## MoZrSeTe₃ (P3m1), I_Te center (site 3 of 3), 1/12 substitution
OFR2 results
D(E) averaged from about 0.4 eV below to about 0.4 eV above EF: 0.399 states/eV per atom

## lanthanum niobate(010) (P2/c), 11.3 Å thick film
HSE results
calculated bandgap: 5.2 eV
experiment: LaNbO4 (C2/c): optical gap = 4.35 eV (from a fit that allows for excitons, at an unstated temperature, by diffuse reflectance, on a powder)